Calculated properties

compound	symmetry	functional	result	measured
B3 BeSe	-	PBEsol	hole mass (harmonic mean over directions) 0.351 m_e	-
ZrV₃	Fm3̄m	r2SCAN	density of states within about 0.4 eV of the Fermi level 1.585 states/eV per atom	-
3R-CuAlO₂	-	SevenNet-l3i5 (machine-learned potential)	volume 10.2 Å³/atom	volume 10.04 Å³/atom (diffraction)
greenockite (CdS)	-	HSEsol	calculated smallest direct gap 2.127 eV	band gap 2.42 eV (wurtzite, at Γ)